Compound  Space group  Case  Theory  Remark  ω_max(Γ) [cm^-1]  measured
Ni2AgSn4  R-3m  -  PET-OMat-S (machine-learned potential)  without LO-TO splitting  184  -
ZrRhGa  P-6m2  -  SevenNet-l3i5 (machine-learned potential)  without LO-TO splitting  190  -
LiCdSeH  R-3m  -  PET-OMat-S (machine-learned potential)  without LO-TO splitting  1465  -
OsSrF6  R-3  -  PBEsol  without LO-TO splitting  622  -
Cd8Cu  C2/m  -  PET-OMat-S (machine-learned potential)  without LO-TO splitting  162  -
GaMnPdBa  R3m  -  PBEsol  without LO-TO splitting  235  -
GaPt8Ge2  Immm  -  PET-OMat-S (machine-learned potential)  without LO-TO splitting  205  -
Pt6Mn5Ru  C2/m  -  PBEsol  not the ground state; without LO-TO splitting  277  -
Mn3NbTe4  P-43m  -  PET-OMat-S (machine-learned potential)  without LO-TO splitting  220  -
Ta8Re  I4/mmm  -  SevenNet-l3i5 (machine-learned potential)  without LO-TO splitting  156  -
Al2YLaO6  P4/mmm  -  MACE-MPA-0 (machine-learned potential)  without LO-TO splitting  739  -
SrPbSTe  R3m  -  PBEsol  without LO-TO splitting  182  -
C28H20N2O4  C2/c  at 3 GPa  r2SCAN+D3(BJ)  without LO-TO splitting  3285  -
Ba4SrPbN2Bi2  Cmmm  -  PBEsol  without LO-TO splitting  309  -
FeCoAl2  P4/mmm  -  SevenNet-0 (machine-learned potential)  without LO-TO splitting  329  -
GaCu2Hf2SiAs2  P-4m2  -  HSE06  without LO-TO splitting  282  -
carbon dioxide  P4_2/mnm  at 0.5 GPa  PET-OMAD-S+D3(BJ) (machine-learned potential)  without LO-TO splitting  2344  CO2 (alpha-CO2 (cubic), Pa-3): highest zone-centre phonon = 2344 cm⁻¹ (film, 65 K, infrared transmission spectroscopy)
C5H10N10O2  P-1  -  rVV10  without LO-TO splitting  3133  -
Pd3ZrGe4  Pm  -  MACE-MPA-0 (machine-learned potential)  doubtful: it relaxed to a cell whose proportions differ from the given one's by over 8%; without LO-TO splitting  199  -
Co2Nb3TiSi4  C2  -  PET-OMat-S (machine-learned potential)  without LO-TO splitting  470  -
TiVNbN3  P3m1  -  MACE-MPA-0 (machine-learned potential)  without LO-TO splitting  549  -
BeCdSeTe  R3m  -  PET-OMat-S+D3(BJ) (machine-learned potential)  without LO-TO splitting  459  -
Cu4Pt5Co  P4/mmm  -  PET-OMat-S (machine-learned potential)  without LO-TO splitting  231  -
Rh2Cu2WTa  Imm2  -  PET-OMat-S (machine-learned potential)  without LO-TO splitting  386  -
Ta5V3N6  C2/m  -  PBEsol  without LO-TO splitting  670  -
B2 ScAg  -  +1% biaxial strain in the (001) plane, other dimensions held  PBEsol  without LO-TO splitting  160  -
Ga6Cs  Pm-3m  -  SevenNet-l3i5 (machine-learned potential)  without LO-TO splitting  308  -
NiTa4  I4/m  -  SevenNet-0 (machine-learned potential)  doubtful: it relaxed to a cell whose proportions differ from the given one's by over 8%; without LO-TO splitting  149  -
Al8PdIrFe6  I4/mmm  -  PET-OMat-S (machine-learned potential)  without LO-TO splitting  387  -
Mn2HfMoO8  Cmmm  -  PBEsol  without LO-TO splitting  751  -
AlBaBr6  Fm-3m  -  AM05  without LO-TO splitting  282  -
SnCdSTe  P2/m  -  PET-OMAD-S (machine-learned potential)  without LO-TO splitting  181  -